PET-OMAD-S (machine-learned potential) run on BaSrMo2O8 (space group Pm), +1.6% biaxial strain in the (100) plane, other dimensions held (remark: without LO-TO splitting) finished: highest zone-center phonon = 895 cm⁻¹; vs experiment: unstrained BaSrMo2O8 (alloy, I41/a): highest zone-centre phonon = 892 cm⁻¹ (FT-Raman)
r²SCAN run on HfZr2TiO8 (space group P-42m, no. 111), (100) plane strained biaxially by +1% finished: static dielectric constant = 30.1
optB86b-vdW run on TiNi2 (space group Fd-3m), +1.6% uniaxial strain along [001] (remark: without LO-TO splitting) finished: highest zone-center phonon = 408 cm⁻¹
r2SCAN+D3(BJ) run on LuNbS2O2 (space group C2, no. 5) finished: calculated band gap = 1.02 eV
r²SCAN run on Ta4P4Te3Se (space group C2) finished: volume = 19.3 Å³ per atom
HSE12s run on W3Rh2Pt (space group P4/mmm, no. 123) finished: calculated band gap = 0.00 eV
revTPSS run on SrZnCuGe2 (space group I-4m2, no. 119) finished: formation energy = -0.41 eV per atom
TASK run on KSmSe2 (space group R-3m, no. 166) finished: calculated band gap = 0.00 eV
rev-vdW-DF2 run on Ni4AuGa3 (space group P4/mmm, no. 123) (remark: doubtful: it includes the strain energy of another functional's geometry) finished: formation energy = -0.30 eV per atom
B1WC run on ScKTe2 (space group P-3m1), on the lattice of ScAgTe2 finished: calculated smallest direct gap = 1.828 eV
PET-MAD-S 1.6 (machine-learned potential) run on LiZrRhSn (space group F-43m) finished: formation energy = -0.74 eV per atom
GGA-PBEsol run on CsRbPb2Br6 (space group Pmn2_1, no. 31) finished: bulk modulus = 16 GPa